tetragonal Co₂PtTi₃ (P4/mmm) | GGA-PBEsol (remark: without LO-TO splitting) | ω_max(Γ): 286 cm⁻¹
tellurantimony (Sb₂Te₃) | MACE-MPA-0+D3(BJ) (machine-learned potential) | cell volume per atom: 32 Å³ per atom [measured: volume = 31.24 Å³/atom (diffraction)]
orthorhombic WBi₂O₆ (Aea2), under an applied pressure of 6 GPa | DD-PBE0+SOC | calculated band gap Eg: 3.0 eV
tetragonal ZnMgS₂ (P4̄m2), +2% biaxial strain parallel to (001) | PBEsol+D3(BJ) | calculated minimum direct band gap: 2.350 eV